{"compound": "Li2 Nb1 O6 Ta1", "space_group": "R3", "system": "+1.6% biaxial strain in the (0001) plane", "method": "LDA", "computed smallest direct gap [eV]": 3.490}
{"compound": "rock salt zirconium nitride", "system": "+1.5% biaxial strain in the (001) plane", "method": "PBE", "density [g/cm³]": 7.042, "mean distance to the nearest neighbour [Å]": 2.282, "shortest distance from Zr to its first shell of neighbours [Å]": 2.282, "longest distance from Zr to its first shell of neighbours [Å]": 2.332, "strain normal to the (001) plane [%]": -0.642, "lab value": "unstrained ZrN (cubic, Fm-3m): density 7.35 g/cm³ (theoretical density)"}
{"compound": "Ba1 Hf1 O6 Pb1 Zr1", "space_group": "Pmmm", "system": "-1% uniaxial strain along [010]", "method": "PBEsol", "remark": "doubtful", "hole mass (harmonic mean over directions) [m_e]": 0.554}
{"compound": "As1 La1 Rh1", "space_group": "I4_1md", "system": "-1.5% uniaxial strain along [110]", "method": "PBEsol", "computed band gap [eV]": 0.00}
{"compound": "Cd1 S2 Zn1", "space_group": "P6_3mc", "system": "+1% biaxial strain in the (10-10) plane", "method": "GLLB-SC", "computed band gap [eV]": 2.57}
{"compound": "B1 C2 Cu2", "space_group": "I4/mmm", "method": "PBEsol", "volume [Å³ per atom]": 9.4}
{"compound": "S3 Se3 Sn2 Ti1", "system": "ultrathin sheet", "method": "r²SCAN", "remark": "doubtful", "electron affinity [eV]": 6.01}
{"compound": "Hf1 O6 Ti1 V1", "space_group": "P3m1", "method": "CHGNet 0.3.0 (machine-learned potential)", "volume [Å³ per atom]": 9.9}
{"compound": "gallium phosphide (GaP)", "space_group": "P6_3mc", "system": "on the lattice of InP", "method": "MACE-MPA-0 (machine-learned potential)", "shear modulus (Hill average) [GPa]": 28.04, "Young's modulus (Hill average) [GPa]": 56.01, "elastic constant C11 [GPa]": 56.74, "elastic constant C12 [GPa]": 2.15, "elastic constant C13 [GPa]": -1.88, "elastic constant C33 [GPa]": 57.35, "lab value": "unstrained GaP (F-43m): shear modulus 55.3 GPa (isotropic average of measured elastic constants), Young's modulus 139 GPa (polycrystal, 298 K)"}
{"compound": "Cu3Au-type PdAu3", "method": "MACE-MPA-0 (machine-learned potential)", "shear modulus (Hill average) [GPa]": 33.27, "Young's modulus (Hill average) [GPa]": 92.53, "elastic constant C11 [GPa]": 168.4, "elastic constant C12 [GPa]": 127.1, "elastic constant C44 [GPa]": 45.78, "Poisson's ratio (Hill average)": 0.391}
{"compound": "C3 Hf4 N1", "space_group": "Pm-3m", "method": "r²SCAN", "remark": "doubtful: it includes the strain energy of another functional's geometry", "formation energy [eV per atom]": -1.38}
{"compound": "Al1 La2 Lu1 O6", "space_group": "C2/m", "system": "-2.4% uniaxial strain along [010]", "method": "r²SCAN", "computed smallest direct gap [eV]": 4.385}